Calculated properties

crystal & symmetry & system & experiment & method & remark & result \\
\hline
HfZr$_{2}$Ir$_{3}$Sb$_{3}$(010) slab & Imm2 & - & - & r2SCAN+rVV10 & - & IE (semilocal DFT) 4.39 eV; semi-local DFT electron affinity (EA) 2.68 eV \\
wurtzite BeTe & - & - & - & r2SCAN+rVV10 & - & average volume per atom 22.4 Å³/atom \\
SmInO$_{3}$ & R-3 & - & SmInO3 (Pnma): optical gap 4.12 eV (powder, diffuse reflectance) & PBEsol & 4f levels left out & calculated bandgap 2.85 eV \\
LiInGeO4 & P4122 & - & - & evGW0 & - & calculated bandgap 5.09 eV \\
FeCoP$_{4}$ & P2/m & - & - & r2SCAN & - & D$_{calc}$ 5.15 g cm⁻³; energy relative to competing phases 33 meV/atom; energy of cohesion 4.28 eV per atom; D(E$_{F}$) 0.12 per eV per atom \\
NiZr$_{2}$S$_{4}$ & P-3m1 & - & - & r2SCAN, with faces that a learned potential relaxed and DFT didn't & - & E$_{form}$ of a 5 nm particle from MLFF-relaxed slabs not re-relaxed in DFT -1.457 eV per atom \\
zeolitic SiO$_{2}$ (IZA code STF) under 1.5 bar at 330 K & - & 10% SF$_{6}$ in N$_{2}$, desorption at 0.02 bar & - & PBE-D4 & - & proportion of the adsorbed gas released 1.80 % \\
Ba$_{4}$RhPt$_{3}$ & P-3m1 & - & - & r2SCAN & - & D$_{calc}$ 8.53 g cm⁻³; energy relative to competing phases 16 meV/atom; energy of cohesion 4.53 eV per atom; D(E$_{F}$) 0.44 per eV per atom \\
Ba$_{4}$Ac$_{2}$Al$_{9}$ & R-3m & - & - & r2SCAN & - & net spin moment 0.00 μB per atom \\
Sc$_{2}$O$_{2}$Se & P-3m1 & - & - & an optimally tuned hybrid with spin-orbit coupling & - & calculated bandgap 2.47 eV \\
LaSBr & P2$_{1}$/c & - & - & r2SCAN & - & average volume per atom 30.1 Å³/atom \\
LaPrAl4 & F-43m & - & - & r2SCAN & - & average volume per atom 22.1 Å³/atom \\
BiPO$_{4}$ & I4$_{1}$/a & - & BiPO4 (phase not stated): optical gap 4.2 eV (Tauc-type extrapolation, hydrothermal powder, UV-Vis diffuse reflectance) & an optimally tuned hybrid with spin-orbit coupling & - & calculated bandgap 4.82 eV \\
AgS2 & Pnnm & (010) surface & - & r2SCAN & - & surface energy γ 0.30 J m-2 \\
SnICl & P4/nmm & - & - & r2SCAN+rVV10 & - & average volume per atom 29.2 Å³/atom \\
AuCu3-type LaPb$_{3}$(221) slab & - & - & - & PBE & - & surface energy γ 0.52 J m-2 \\
Au$_{2}$InGa$_{2}$Sn(001) slab & Fmm2 & - & - & r2SCAN+rVV10 & - & surface energy γ 0.67 J m-2 \\
Na$_{2}$GeS$_{3}$ & Cmc2$_{1}$ & - & - & r2SCAN+rVV10 & - & net spin moment 0.00 μB per atom \\
Y6TeO12 & R-3 & ion: Cu, by: interstitial, directions: 1 & - & r2SCAN (on a learned potential's structures, which DFT didn't relax again where its forces were small, with any size correction from that potential's own relaxations) & - & Cu interstitial migration energy E$_{m}$ 1.46 eV \\
ZnBeS$_{2}$ & R3m & - & - & r2SCAN+rVV10 & - & average volume per atom 16.8 Å³/atom \\
AcCuSi(11-22) slab & P-6m2 & - & - & r2SCAN & - & surface energy γ 1.08 J m-2 \\
Li$_{2}$SO$_{4}$ & I-42m & - & - & r2SCAN & - & calculated bandgap 7.03 eV \\
K$_{3}$Al$_{2}$As$_{3}$ & F-43m & - & - & r2SCAN+rVV10 & - & net spin moment 0.12 μB per atom \\
Os$_{2}$Al$_{2}$Si & I4/mmm & - & - & r2SCAN & - & D$_{calc}$ 11.58 g cm⁻³; energy of cohesion 6.08 eV per atom; D(E$_{F}$) 0.04 per eV per atom \\
inverse perovskite LiBaF$_{3}$ & - & - & - & r2SCAN+rVV10 & - & net spin moment 0.00 μB per atom \\
La$_{4}$NiN & Cmcm & - & - & r2SCAN & - & D$_{calc}$ 6.44 g cm⁻³; energy relative to competing phases 45 meV/atom; energy of cohesion 4.77 eV per atom; D(E$_{F}$) 0.91 per eV per atom \\
GaSb, doped with 10^20.03 cm⁻³ Zn, grown at 675 °C with anion share 0.85 and 10^−3 bar of hydrogen, annealed at 400 °C & - & - & - & HSE (33% exact exchange) with PBEsol spin-orbit shift & - & acceptor level measured from the valence-band edge 0.0106 eV \\
ZrGeO$_{4}$ & I4$_{1}$/a & - & - & DD-r2SCANH with spin-orbit coupling & - & excess of the smallest direct bandgap over the fundamental bandgap at the DD-r2SCANH level 0.16 eV \\
Ca19CrS20 & Aem2 & - & - & r2SCAN & - & enthalpy of formation -2.36 eV per atom \\
NaSb(BO$_{3}$)$_{2}$ & R-3 & - & - & r2SCAN & - & net spin moment 0.00 μB per atom \\
LaCuGaGe$_{2}$ & I4mm & - & - & LDA & - & enthalpy of formation -0.55 eV per atom \\
vacant triply coordinated oxygen site next to a single Sr atom in HfO$_{2}$ with Δμ(O) set to −2 eV & - & - & - & r2SCAN (Freysoldt) & - & effective Hubbard U of the defect 0.996 eV; binding energy E$_{bind}$ 1.87 eV \\